| Crystal | Space group | Case | Method | Remark | Result | observed |
|---|---|---|---|---|---|---|
| tetragonal Cd5TeSe4 | I-4, tetragonal | - | HSE | - | computed smallest valence-to-conduction band separation at the same k-point 1.45 eV | CdSe0.8Te0.2 (alloy, P63mc): band gap = 1.56 eV (film, optical absorption) |
| orthorhombic Sr2SnS5 | P2_12_12, orthorhombic | (110) slab | r²SCAN | may be polar | surface formation energy 0.6 J/m2 | - |
| hexagonal ZrNiIr | P6_3/mmc, hexagonal | - | r²SCAN | - | volume per atom 15 Å^3/atom | - |
| ZrAl3-type MnPd3 | - | - | r²SCAN | - | crystallographic density D_x 10.44 g/cm^3; ΔE vs. competing phases -4 meV atom⁻¹; atomization energy per atom 4.24 eV/atom; density of states at the Fermi level 0.77 per eV per atom | - |